compound; symmetry; observed; method; volume per atom [Å³ per atom]
HgZnTe₂; P3m1, trigonal; -; Stillinger-Weber (force field); 30.9
Li3Sb; Fm-3m; volume 17.64 Å³/atom (diffraction); DFT (LDA); 16.4